r²SCAN+SOC predicts that LaIn2BiTeS3 (Pm) has a calculated band gap of 0.00 eV.

HSE06 predicts that AcCsF4 (P4/mmm, #123) has a calculated band gap of 8.05 eV.

HISS predicts that AgTaCl6 (R-3) (at 1 GPa) has a calculated band gap of 3.78 eV.

r²SCAN gives AlGaZnNi (F-43m, #216) a calculated band gap of 0.00 eV.

r²SCAN0 predicts that antifluorite Mg2Si has a calculated band gap of 1.35 eV. Measurements on Mg2Si (Fm-3m) find a band gap of 0.77 eV (extrapolated to 0 K).

GGA-PBEsol predicts that AgBa2Br5 (C2/c) (on the lattice of AgPb2Br5) has a calculated band gap of 2.14 eV.

LMBJ predicts that AlGaN2 (R3m, #160) has a calculated band gap of 3.68 eV.

GGA-PBEsol gives AlIn4Sb5 (I-4m2, #119) (+0.75% shear deformation between [110] and [001]) a calculated band gap of 0.00 eV.

r²SCAN predicts that Al2NbTi2 (Amm2, #38) has a calculated band gap of 0.00 eV.

HSE12s+SOC gives HgAsP (P3m1, #156) a calculated band gap of 0.54 eV.

HSE06 gives Sc2Te3 (R-3c, #167) a calculated band gap of 1.06 eV.

WC gives CuSr2O2F2 (I4/mmm, #139) a calculated band gap of 0.00 eV.